Calculated properties

PET-OMAD-S (machine-learned potential) gives substitutional I on the Te site (site 3 of 7) in GeSc2Sb2Te7 (space group P3m1) (1 in 21) (remark: doubtful: it includes the strain energy of another functional's geometry) a substitution energy E_sub of -0.6 eV.
GGA-PBE gives a neutral H interstitial in CsAgO (space group I4/mmm) (36-atom cell, from the pure elements) an E_form of 0.7 eV.
LDA predicts that the neutral Cu vacancy in AlCuAg (space group Imm2) (27-atom cell) has a DOS within ~0.4 eV of E_F of 0.244 states/eV per atom.
r2SCAN+D3(BJ) predicts that GaInO3 (space group R3c) has a harmonic average of the effective mass of holes over crystal directions of 1.526 m_e and a mixing energy relative to In2O3 and Ga2O3 in the R-3c structure of 19.36 meV per atom.
GGA-PBE gives the (001) facet of Al2CuMg (space group Cmcm) (3.5 Å film) a work function Φ of 4.1 eV.
optB88-vdW predicts that W4S3O5 (space group Cm) (remark: doubtful) has an average electron effective mass of 0.59 m_e.
PBE+D3(BJ) gives SnPb3O4 (space group Pm) a theoretical min. direct gap of 1.545 eV.
GGA-PBE gives the (110) facet of zinc-blende CdSe (8.8 Å film) a surface energy γ of 0.3 J/m².
MACE-MPA-0 (machine-learned potential) predicts that the (110) facet of Ge2N2O (space group Cmc2_1) (4.9 Å film) has a surface energy γ of 1.2 J/m².
LDA gives the neutral Zr vacancy in ZrCl3 (space group P6_3/mcm) (24-atom cell, Zr-rich) (remark: doubtful: it includes the strain energy of another functional's geometry) an E_form of 1.7 eV.
SevenNet-l3i5+D3(BJ) (machine-learned potential) predicts that an ultrathin sheet of GaInSe2 (space group Pm) (2 layers) has an energy of cleavage of 0.3 J/m².
MS2 gives the neutral Se vacancy (site 5 of 5) in Cd6Se5Te (space group P1) (24-atom cell, from the pure elements) (remark: doubtful: it includes the strain energy of another functional's geometry) an E_form of 2.9 eV.
r²SCAN predicts that K2As2SnS6 (space group P-3) has a harmonic average of the effective mass of holes over crystal directions of 1.162 m_e.
GGA-PBEsol predicts that an ultrathin sheet of AlBN2 has an EA of 1.5 eV.
GGA-PBEsol gives O substituting for H (2-fold site) in K2MgH4 (space group I4/mmm) (under +3.6% of biaxial strain in the (001) plane, 2.78% O) an a of 4.135 Å, a c-axis lattice parameter of 13.17 Å, a ⟨d⟩ from the doped site to its 2 NNs of 1.953 Å and a per-atom volume change ΔV/V_0 of 0.000 %.
PET-OMat-S (machine-learned potential) gives Pb2Si2GeC3 (space group Fmm2) (remark: doubtful: it relaxed to a cell whose proportions differ from the given one's by over 8%) a highest Γ-point phonon frequency of the simulation cell of 827.1 cm-1 and a mixing energy relative to PbSiGe2 and PbSiC2 in the P-4m2 structure of 123.4 meV per atom.
LDA gives a sheet of VPtSSe3 (space group Pm) (1 layer) a total magnetic moment per atom of 0.1 μ_B/atom.
GGA-PBE predicts that NbZrTi2Ge2Si6 (space group C222) has a V/N of 16 Å3/atom.
PET-MAD-S 1.6 (machine-learned potential) gives the (010) facet of AlGa3InAs5 (space group Imm2) (4.1 Å film) a surface energy γ of 0.6 J/m².
LDA gives NiPbI4 (space group C2/m) (remark: doubtful: the gap is so narrow that the bands may be inverted) an average electron effective mass of 1.07 m_e.
AM05 predicts that Mo3Cr2TiN6 (space group P-31m) has a DOS within ~0.4 eV of E_F of 0.552 states/eV per atom, an electron spin polarization in an energy window around E_F of 14.93 % and a max. atomic spin moment m_s of 0.819 Bohr magnetons.
r2SCAN+D3(BJ) predicts that an ultrathin sheet of BiSbSTe2 (space group R3m) (1 layer) (remark: doubtful) has an EA of 4.2 eV.
As measured, AlYO3 (Pnma) has a refractive index of 1.95 (single crystal, at 370 nm, Ce-activated) and a size of the birefringence of 0.017 (single crystal, at 589 nm). As measured, AlYO3 (orthorhombic distorted perovskite (Pbnm), Pnma) has an electronic permittivity of 3.677 (single crystal, along a, 300 K, spectroscopic ellipsometry). GGA-PBE predicts that AlYO3 (space group R-3c) has an average high-frequency dielectric constant of 4.238, a static refractive index n(0) averaged over directions of 2.059 and an extraordinary minus ordinary refractive index of -0.046.
PBEsol+D3 gives Ga2AlPAs2 (space group Imm2) a V/N of 22 Å3/atom.